Calculated properties

| crystal | space group | functional | rigidity modulus [GPa] | Young's modulus [GPa] | experiment |
|---|---|---|---|---|---|
| V3Te | Pm-3n | r²SCAN | 107 | 270 | - |
| Sr16Ru15O48 | P-1 | r²SCAN | 78 | 203 | - |
| HfY$_4$N$_5$ | Immm, #71 | LDA | 149 | 359 | - |
| ordered Zr$_{1.5}$Ti$_{0.5}$Cu | Fd-3m, #227 | r²SCAN | 34 | 93 | - |
| HfMn6Ge6 | P6/mmm | r²SCAN | 103 | 251 | - |
| CuPd$_{32}$Fe$_{31}$ | I4/mmm, #139 | r²SCAN | 72 | 190 | - |
| 1T-PtS$_2$ | - | r2SCAN+rVV10 | 35 | 86 | - |
| Tl2ZnGeTe4 | I-42m | r2SCAN+rVV10 | 16 | 40 | - |
| BiIn$_8$As$_7$ | F-43m, #216 | r2SCAN+rVV10 | 26 | 68 | - |
| Ti$_3$CSe | Cmcm, #63 | GGA-PBEsol | 92 | 231 | - |
| Bi$_2$La$_5$Sb$_2$ | C2/m, #12 | r2SCAN+rVV10 | 25 | 64 | - |
| Al$_3$Co$_4$Ti | I4/mmm, #139 | r²SCAN | 123 | 299 | - |
| arsenopyrite-type RuSbTe | P21/c | r2SCAN+rVV10 | 80 | 196 | - |
| Rb$_2$Te$_3$ | Pnma, #62 | r2SCAN+rVV10 | 8 | 21 | - |
| Co$_6$Mn$_5$Ge | Immm, #71 | r²SCAN | 122 | 305 | - |
| V$_2$Li$_2$Si$_5$O$_{13}$ | P-1, #2 | r²SCAN | 48 | 122 | - |
| PbAuEu$_2$ | P4/mmm, #123 | r²SCAN | 23 | 59 | - |
| IrSc$_3$C$_4$ | C2/m, #12 | r²SCAN | 132 | 326 | - |
| CuYTe$_2$ | P2/m, #10 | r2SCAN+rVV10 | 23 | 59 | - |
| HfLaSbO$_6$ | P312, #149 | r²SCAN | 57 | 151 | - |
| BiLuS$_3$ | Pnma, #62 | r²SCAN | 26 | 64 | - |
| Sm3ErO6 | R-3 | r²SCAN | 59 | 155 | - |
| HgTe | P3$_2$21, #154 | r²SCAN | 10 | 23 | HgTe (F-43m): shear modulus = 14.7 GPa, Young's modulus = 39.4 GPa (290 K, Hill average from single-crystal stiffnesses) |
| ordered Ta$_{0.5}$Nb$_{0.5}$C | R-3m, #166 | GGA-PBEsol | 226 | 552 | - |